Formula, Space group, Theory, Remark, Result, expt.
RbAgPb3, I4mm, DFT-r2SCAN, -, net magnetic moment μ 0.0 μ_B/atom, -
Na3Mg2CdBi3, Cc, r2SCAN+rVV10, -, theoretical density 5.70 g/cm³; cohesive energy (E_coh) 2.20 eV/atom; DOS at EF 0.002 per eV per atom, -
SmBi(PO4)2, P2_1, DFT-r2SCAN, without LO-TO splitting, highest Γ-point phonon frequency 1088 1/cm, -
Y2Tc3Ru, P6_3/mmc, DFT-r2SCAN, -, theoretical density 8.75 g/cm³; E_compound − E_competing phases -33 meV per atom; cohesive energy (E_coh) 5.79 eV/atom; DOS at EF 1.04 per eV per atom, -
CdGa6Al, Pm, r2SCAN+rVV10, -, theoretical density 5.86 g/cm³; E_compound − E_competing phases 62 meV per atom; cohesive energy (E_coh) 2.85 eV/atom; DOS at EF 0.23 per eV per atom, -
NaNO3, Ama2, DFT-r2SCAN, -, calculated Eg 3.6 eV, -
K3SbO3, R3m, DFT-HSE06, -, calculated Eg 2.4 eV, -
P2-sodium cobalt oxide, -, Boltzmann equation in r2SCAN+U, -, orientation-averaged phonon thermal conductivity at room temperature from r²SCAN+U Boltzmann transport calculations 39.47 W/(m·K), "NaCoO2 (R-3m): thermal conductivity = 37 W/(m K) (in the basal plane, 300 K)"
NaCa4(BO3)3, P1, DFT-HSE06, -, calculated Eg 6.3 eV, -
PtSiSb, P2_13, DFT-r2SCAN, -, net magnetic moment μ 0.0 μ_B/atom, -
KFeSe2, C2/m, DFT-HSE06, -, calculated smallest direct gap 2.21 eV, -
TlBH4, P42/nmc, DFT-r2SCAN, -, calculated Eg 4.0 eV, -
PdAu2Cd, P4/mmm, DFT-r2SCAN, -, atomic volume 17 Å3/atom, -
RbSbB2O6, Cc, Boltzmann equation in r2SCAN, -, "r2SCAN BTE coherent share of κ_lat at room temperature 18 %; orientationally averaged κ_lat at room temperature from r2SCAN 1.94 W/(m·K); anisotropy factor κ_lat(max)/κ_lat(min) at room temperature from the BTE with the r2SCAN meta-GGA 1.73; κ_lat along the lowest-conductivity axis (T = 300 K, BTE, r²SCAN) 1.55 W/(m·K); mean fractional phonon linewidth at room temperature from r²SCAN Boltzmann transport calculations 3.8 %", -
SrGeTeS, Pmn2_1, DFT-r2SCAN, -, formation energy -1.2 eV/atom, -
La5Y, P63/mmc, DFT-r2SCAN, -, theoretical density 5.98 g/cm³; cohesive energy (E_coh) 3.94 eV/atom, -
NaLiYbIn4, P-6m2, DFT-PBE, -, atomic volume 25 Å3/atom, -
Mg2Ga3AlN4, P3m1, DFT-HSE06, -, atomic volume 11 Å3/atom, -
Pt3Ga5Si, P3m1, DFT-r2SCAN, -, mean interband contribution to Im ε between 800 and 2500 nm 36.3; spectrally averaged (700–1350 nm) volume-normalised absorption of a small nanosphere in water 2.0 μm² per μm³; spectrally averaged (400–700 nm) volume-normalised absorption of a small nanosphere in water 28.9 μm² per μm³, -
V2FeBe3, P63/mmc, DFT-r2SCAN, -, formation energy -0.1 eV/atom, -
KSi2P3, C2/c, r2SCAN+rVV10, -, atomic volume 22 Å3/atom, "volume = 22.44 Å³/atom (296 K, diffraction)"
BiInSe2S, R3m, r2SCAN with spin-orbit coupling, -, linear spin-splitting coefficient at the valence band maximum (r2SCAN) 1.00 eV Å; r2SCAN VBM valley splitting 0.000 meV, -
ThCu2Sb2, P-3m1, DFT-r2SCAN, -, net magnetic moment μ 0.0 μ_B/atom, -
TlBa2Ta3O10, P4/mmm, DFT-r2SCAN, -, CBM effective mass 0.45 m₀, -